Ni3PtSi4 in No. 36, +0.8% [010] uniaxial strain / DFT-PBE / cell volume per atom 13.1 Å³/atom
Mg2Hf in No. 227 / MACE-MPA-0 (machine-learned potential) / VRH shear modulus G 37.87 GPa / VRH-averaged elastic modulus E 97.05 GPa / elastic tensor component C11 124.5 GPa / elastic tensor component C12 48.76 GPa / elastic tensor component C44 37.86 GPa / Poisson's ratio (Voigt–Reuss–Hill average) 0.281
rock-salt ScN in Fm-3m / DFT-PBEsol / cell volume per atom 11.1 Å³/atom; vs experimental value: volume = 10.94 Å³/atom (diffraction)
tungsten diarsenide in No. 180 / DFT-r2SCAN / formation energy per atom 0.47 eV per atom